First-principles data

* In3Ga5Sb8 in P3m1: DFT-PBEsol compression modulus 47 GPa
* zinc-blende CdS in F-43m: AM05 volume per atom 25.1 A^3/atom [observed: volume = 24.81 Å³/atom (diffraction)]